Measurements on AlTiCo2 (Fm-3m) find an ordered moment of 0.35 μB (for Co). We ran HSEsol on L21 AlTiCo₂ and found that its m_spin(Co) is 1.47 μ_B. In the lab, CoS2 (Pa-3) shows an ordered moment of 0.9 μB (pyrite type, for Co, neutron diffraction and NMR). When pyrite cobalt disulfide is calculated with r²SCAN, the m_spin(Co) is 1.05 μ_B.